Computed values

CdZn₆Te₇ (R3m) / DFT-r2SCAN / ΔE_f: -0.55 eV atom⁻¹
ZrRhPdCu (Pmmm) / SCAN+rVV10 / cell volume per atom: 14.8 Å³/atom
CsMgAgS₂ (Cmme) / DFT-r2SCAN / unit-cell edge length a: 6.225 angstrom / unit cell dimension b: 14.26 angstrom / unit-cell edge length c: 6.231 angstrom / ρ_calc: 3.953 g/cm^3 / average distance from each atom to its closest neighbor: 2.637 angstrom
SnSi7C8 (F-43m) / DFT-r2SCAN / m_e*: 0.35 mₑ
SrCaLa₂Pt (P4/mmm) / vdW-DF-cx (remark: doubtful: it includes the strain energy of another functional's geometry) / ΔE_f: -0.36 eV atom⁻¹
Cs2CdSnBr6 (Fm-3m) / DFT-HSE06 / computed E_g^dir: 2.729 eV
LiZn₂GaS₄ (I4̄2m) / DFT-PBEsol / directional harmonic mean hole mass ⟨1/m_h*⟩⁻¹: 0.516 mₑ / Hill-averaged shear modulus G_H: 28.15 GPa / Young's modulus E in the Hill approximation: 73.42 GPa / elastic constant C11: 85.05 GPa / elastic constant C12: 48.28 GPa
In4As3Bi (P-43m) / GFN1-xTB (tight binding) / cell volume per atom: 31.4 Å³/atom
Au2TlBiCl6 (R-3) / SG4 / m_e*: 0.45 mₑ
L12 PdAu3 (Pm-3m) / DFT-r2SCAN / electron-phonon resistivity at 300 K: 2.9 μΩ-cm
Cs2HgGeSe4 (I-42m) / DFT-PBEsol / static k value: 10.0
TiRu₂AgAl₂ (Cmmm) / DFT-PBEsol / cell volume per atom: 14.2 Å³/atom
ordered Cs₀.₅K₀.₅CaSb (P4mm) / DFT-PBEsol / bulk elastic modulus: 19 GPa
ScZrP2 (P4/mmm) / DFT (LDA) / cell volume per atom: 17.6 Å³/atom
GaInS2 (R-3m) / DFT-r2SCAN (remark: without LO-TO splitting) / highest-frequency Γ mode without LO–TO splitting: 299 1/cm
AgZn2AlTe4 (I-42m), at 1.5 GPa / DFT-r2SCAN (remark: without LO-TO splitting) / highest-frequency Γ mode without LO–TO splitting: 323 1/cm
Gd₂O₂S (P3̄m1), using the Er₂O₂S cell parameters / DFT-HSE06 / maximum local spin moment: 6.853 Bohr magnetons; vs expt.: unstrained Gd2O2S (P-3m1): ordered moment 6.78 μB (powder, for Gd, 1.8 K, magnetisation plateau above 12 T)
Zr2ZnGa3 (R-3m) / PET-MAD-S 1.6 (machine-learned potential) (remark: without LO-TO splitting) / highest-frequency Γ mode without LO–TO splitting: 293 1/cm
Ruddlesden-Popper Ba₂SnO₄, under uniaxial strain of +4.5% in the [100] direction, other dimensions fixed / DFT-HSE06 / computed E_g^dir: 4.367 eV
MoCu2Al (P4mm) / MACE-MPA-0 (machine-learned potential) / ΔE_f: -0.04 eV atom⁻¹
Sc4CS2 (Cmmm), on the lattice of Y4CS2 / DFT-r2SCAN / electron-phonon resistivity at 300 K: 111.2 μΩ-cm
HfTeH₂ (R3m) / DFT-PBEsol (remark: doubtful: the gap is so narrow that the bands may be inverted) / directional harmonic mean hole mass ⟨1/m_h*⟩⁻¹: 0.245 mₑ
zinc-blende BeS (F4̄3m), uniaxially strained by +1% along [110] / DFT-PBEsol / cell volume per atom: 14.3 Å³/atom
ordered InP₀.₄Sb₀.₆ (R3m) / PBE0-1/3 / computed E_g^dir: 0.901 eV
MgMo₂Pt₃ (P4/mmm) / DFT-PBEsol (remark: doubtful: the average over energy may be far from the value at the Fermi level itself, and can even change the other way) / average DOS within approximately ±0.2 eV of the Fermi level: 0.704 states/eV per atom
V4Pt (R-3m) / r2SCAN+SOC / cell volume per atom: 13.5 Å³/atom
YZrSn (P4/nmm), on the lattice of YZrBi / DFT-HSE06 (remark: without LO-TO splitting) / highest-frequency Γ mode without LO–TO splitting: 225 1/cm
BaCuSeF (P4/nmm) / DFT-PBEsol / lowest ω_opt(Γ) (< 0 if imaginary): 14.99 1/cm
Y2PdZnO6 (R-3) / BEEF-vdW / cell volume per atom: 12.3 Å³/atom
BaCaIrGa (R3m) / M06-SX (remark: doubtful) / average electron speed at the Fermi level: 3.912 10⁵ m/s
Zn₂PbGeP₄ (I4̄) / DFT (LDA) / bulk elastic modulus: 79 GPa
HfTi3Cu2 (P4mm) / DFT-r2SCAN / ρλ along the c-axis: 35.64 10⁻¹⁶ Ω m²